NbVFe2Sb2 (space group P-4m2, #115) by DFT (r2SCAN) → density 8.299 g/cm³, mean distance to the nearest neighbour 2.525 Å, mean distance from Nb to its 4 nearest neighbours 2.549 Å, mean distance from V to its 4 nearest neighbours 2.514 Å
CsK3Cl4 (space group Cmmm, #65) by DFT (r2SCAN) (remark: without LO-TO splitting) → highest zone-center phonon frequency 161 cm⁻¹
SrMg2TeO6 (space group R-3, #148) by hybrid DFT (HSE06) → calculated smallest direct gap 5.461 eV, shear modulus (Hill average) 75.40 GPa, Young's modulus (Hill average) 190.3 GPa, elastic constant C11 244.1 GPa, elastic constant C12 82.00 GPa, elastic constant C13 67.65 GPa
TaPt (space group Pmma, #51), +1% uniaxial strain along [001] by DFT (r2SCAN) → lattice constant a 4.630 Å, lattice constant b 2.783 Å, lattice constant c 5.050 Å, density 19.19 g/cm³, mean distance to the nearest neighbour 2.783 Å, shortest distance from Ta to its first shell of neighbours 2.783 Å
CdHg3O4 (space group Pm, #6), -1% biaxial strain in the (010) plane by r2SCAN+D3(BJ) → lowest optical phonon at the zone centre (negative if imaginary) -54.15 cm⁻¹
ScNb2Mg (space group P4/mmm, #123) by DFT-PBEsol → mean Fermi velocity 2.683 10⁵ m/s, elastic constant C11 111.2 GPa, elastic constant C12 113.6 GPa, elastic constant C13 91.59 GPa, elastic constant C33 130.2 GPa, elastic constant C44 64.78 GPa
V4Pd (space group Fmmm, #69) by rev-vdW-DF2 (remark: doubtful: it includes the strain energy of another functional's geometry) → formation energy -0.09 eV per atom
Sn2W2S3Se5 (space group Pm, #6) by rVV10 → bulk modulus 38 GPa
antiperovskite Sr3PbO (space group Pm-3m), -2% biaxial strain in the (110) plane by HISS+SOC → volume 26.2 Å³ per atom [lab value: unstrained Sr3PbO (Pm-3m): volume 27.32 Å³/atom (diffraction)]
Mg4NbO5 (space group I4/m, #87) by PET-OMat-S (machine-learned potential) → elastic constant C44 73.89 GPa, Poisson's ratio (Hill average) 0.257, longitudinal speed of sound in a polycrystal 7.659 km/s, transverse speed of sound in a polycrystal 4.380 km/s, elastic Debye temperature 662.9 K
Pd6AgAu3In2 (space group Cm) by DFT (r2SCAN) → lowest optical phonon at the zone centre (negative if imaginary) 56.06 cm⁻¹
CsRbGeCl4 (space group I4mm, #107), +2% uniaxial strain along [110], other dimensions held by hybrid DFT (HSE06) → lowest optical phonon at the zone centre (negative if imaginary) -135.3 cm⁻¹
Na2CdGeSe4 (space group I-4, #82) by DFT-PBEsol → mean electron effective mass 0.21 electron masses
SrPbCdO2Cl2 (space group Cm) by DFT (r2SCAN) → calculated band gap 3.34 eV
PtPd2In3 (space group P4/mmm, #123) by SG4 → density of states within about 0.2 eV of the Fermi level 0.362 states/eV per atom
Cu2GeSiAs4 (space group I-42m, #121) by DFT (r2SCAN) → density of states within about 0.2 eV of the Fermi level 0.316 states/eV per atom
NiAs-type aluminum arsenide (space group P63/mmc, #194) by DFT (r2SCAN) → volume 18.1 Å³ per atom [lab value: AlAs (F-43m): volume 22.67 Å³/atom (diffraction)]
Al5P3AsSb (space group R3m) by PET-MAD-S 1.6 (machine-learned potential) → formation energy -0.57 eV per atom
Al6N2P2SbAs (space group P1) by DFT-PBEsol (remark: doubtful: it relaxed to a cell whose proportions differ from the given one's by over 8%) → longitudinal speed of sound in a polycrystal 6.720 km/s, transverse speed of sound in a polycrystal 3.684 km/s, elastic Debye temperature 468.9 K
CaZnGa2Al (space group I-4m2), +3% biaxial strain in the (001) plane, other dimensions held by DFT (r2SCAN) (remark: without LO-TO splitting) → highest zone-center phonon frequency 263 cm⁻¹
BaNi3 (space group R-3m, #166), +2% uniaxial strain along [0001] by PET-OMat-S (machine-learned potential) → volume 20.0 Å³ per atom
MgCd2ZnSe4 (space group R3m, #160) by DFT-PBEsol → bulk modulus 53 GPa
RbZnP (space group P63/mmc, #194) by DFT (r2SCAN) → formation energy -0.55 eV per atom
wurtzite magnesium selenide, +1% biaxial strain in the (0001) plane by r2SCAN+D3(BJ)-ATM → energy relative to the unstrained cell 1.345 meV/atom, mean in-plane stress, positive in tension 0.823 GPa
TaNbInC (space group P-3m1, #164) by MACE-MPA-0 (machine-learned potential) → formation energy -0.44 eV per atom
calcium bromide (space group R-3m, #166), on the lattice of CaCl2 by DFT (LDA) → calculated band gap 3.38 eV
MgYSn2 (space group P4/mmm) by hybrid DFT (HSE06) → volume 24.6 Å³ per atom
InAl3N2P2 (space group Cm, #8), on the lattice of InAl3N2As2 by hybrid DFT (HSE06) (remark: doubtful) → calculated smallest direct gap 0.470 eV
BaZnTiSe4 (space group P4/nbm) by DFT-PBEsol → volume 28.3 Å³ per atom
YCuSnSe2S (space group Cc, #9) by hybrid DFT (HSE06) (remark: doubtful: it includes the strain energy of another functional's geometry) → energy of mixing from YCuSnS3 and YCuSnSe3 in the Ama2 structure 5.150 meV/atom
CrVO4-type indium(III) phosphate by DFT (r2SCAN) → volume 12.2 Å³ per atom [lab value: volume 11.75 Å³/atom (diffraction)]
magnesium indium telluride (space group I-42m, #121) by DFT (LDA) → volume 33.6 Å³ per atom